K2Na2Eu4Nb2O13 (C2/c): calculated and measured properties

### Volume
| source | value | notes |
|---|---|---|
| expt. | 14.85 Å³/atom | 294 K, diffraction |
| DFT-r2SCAN | 14.85 Å³/atom | calculated |